Computed values

* 4H-I<sub>2</sub>Pb, atomically thin sheet, 2-layer: PBE0@PBE computed band gap 3.84 eV [observed: I2Pb (P63mc): optical gap 2.58 eV (nanostructure, 3 layers, 3 nm, 4 K, exciton photoluminescence peak wavelength)]
* 1T-NbS<sub>2</sub> (P-3m1): optB88-vdW near-Fermi-level density of states (DOS, window half-width ≈ 0.2 eV) 0.554 states/eV per atom, mean Fermi velocity ⟨v<sub>F</sub>⟩ 4.726 10⁵ m/s
* zinc-blende NbN (F-43m), (110) surface, 8.4 Å film: MACE-MPA-0 (machine-learned potential) surface energy per unit area 0.98 J m⁻²
* GeN<sub>4</sub>SiSn (P2<sub>1</sub>/m), (0 1 0) face, 7.8 Å thin film: PET-OMat-S (machine-learned potential) surface energy per unit area 1.71 J m⁻²
* AsGa<sub>2</sub>InP<sub>2</sub> (Cm), neutral Ga<sub>In</sub> defect, 30-atom simulation cell, with respect to the elemental phases: r2SCAN (remark: doubtful: it includes the strain energy of another functional's geometry) formation energy -0.27 eV
* ordered In<sub>0.2</sub>Ga<sub>0.8</sub>As (I-4): PBE+D3(BJ) computed max. energy gap near E<sub>F</sub> 0.338 eV, computed occupied-unoccupied gap 0.338 eV [observed: In0.2Ga0.8As (alloy, F-43m): band gap 1.13 eV (film, 300 K, direct, epitaxial single crystal on (100) GaAs, n = 1e17 to 1e18 cm-3, electroreflectance)]
* ordered Ga<sub>0.8</sub>Al<sub>0.2</sub>As (Cm), (0 1 0) face, 8.2 Å thin film: PBE0@PBE ionization potential (IP) 5.81 eV
* ordered CdS<sub>0.5</sub>Se<sub>0.5</sub> (R-3m), (11-20) face, 7.8 Å thin film: PBEsol EA 4.99 eV
* C<sub>2</sub>SiZr (P3m1), neutral Zr<sub>Si</sub> defect (site 1 of 3), 36 atoms/cell: PBEsol computed max. energy gap near E<sub>F</sub> 0.553 eV, computed occupied-unoccupied gap 0.553 eV
* zinc-blende Si<sub>0.5</sub>Ge<sub>0.5</sub> (F-43m): LDA computed band gap 0.45 eV [observed: Si0.5Ge0.5 (alloy, amorphous): optical gap 1.43 eV (film, hydrogenated a-Si,Ge:H, about 50 at.% Ge, magnetron sputtered, Tauc plot)]
* Cu2NI (C2), (100) surface, 9.4 Å film: PBEsol (remark: doubtful: the average over energy may be far from the value at the Fermi level itself, and can even change the other way) near-Fermi-level density of states (DOS, window half-width ≈ 0.2 eV) 0.364 states/eV per atom
* Cl<sub>2</sub>ORu (Immm): LDA (remark: doubtful: it includes the strain energy of another functional's geometry) formation energy -1.02 eV/atom
* SiTi (Cmmm), (0 1 0) face, 8.3 Å thin film: PBEsol surface energy per unit area 1.39 J m⁻²
* 2H-MoTe<sub>2</sub>, neutral V<sub>Mo</sub> defect, (0001) biaxial strain ε = +1%, 24-atom cell, Mo-rich limit: rev-vdW-DF2 (remark: doubtful) formation energy 2.98 eV
* cotunnite-type CaF<sub>2</sub>, neutral V<sub>F</sub> defect (3-fold site), 24 atoms/cell: HSE06@PBE computed max. energy gap near E<sub>F</sub> 6.930 eV, computed occupied-unoccupied gap 1.585 eV, total spin moment m<sub>s</sub> of the cell 1 μB, highest spin moment of any atom 0.033 μB [observed: undoped CaF2 (Fm-3m): band gap 12.0 eV (approximate value)]
* AsGaInSb (P3m1): PBE V/N 30.0 Å^3/atom
* PdNi5 (C2/m): PBE V/N 11.7 Å^3/atom
* MoSi<sub>4</sub>Ti (F222): SevenNet-l3i5 (machine-learned potential) formation energy -0.54 eV/atom
* CaO<sub>6</sub>V<sub>2</sub> (C2/m), (1 1 0) face, 3.5 Å thin film: r2SCAN (remark: doubtful: it includes the strain energy of another functional's geometry) surface energy per unit area 0.46 J m⁻²
* GeN<sub>4</sub>Si<sub>2</sub> (Pm), neutral V<sub>Si</sub> defect (site 1 of 4), 28-atom simulation cell, with respect to the elemental phases: PBEsol formation energy 11.75 eV
* InN<sub>4</sub>Sc<sub>2</sub>Y (R3m), neutral V<sub>N</sub> defect (next to 3 In and 3 Y), 32-atom simulation cell, with respect to the elemental phases: optB88-vdW (remark: doubtful: it includes the strain energy of another functional's geometry) formation energy 2.78 eV
* Pb<sub>2</sub>Se<sub>2</sub>SnTe (Imm2), (0 1 0) face, 12.4 Å thin film: PBEsol average nearest-neighbor distance 2.881 Å, geometric slab thickness excluding atomic radii 9.876 Å, smallest interatomic separation 2.746 Å
* 2H-Se<sub>2</sub>W, neutral V<sub>Se</sub> defect, Se-rich limit, 24-atom supercell: r²SCAN+rVV10 (remark: doubtful: it includes the strain energy of another functional's geometry) formation energy 3.19 eV
* ordered Zr<sub>0.5</sub>Ti<sub>0.5</sub>Si<sub>2</sub> (Amm2), Hf<sub>Ti</sub> defect, on 1 of 5 sublattice sites: PBEsol substitution energy 0.07 eV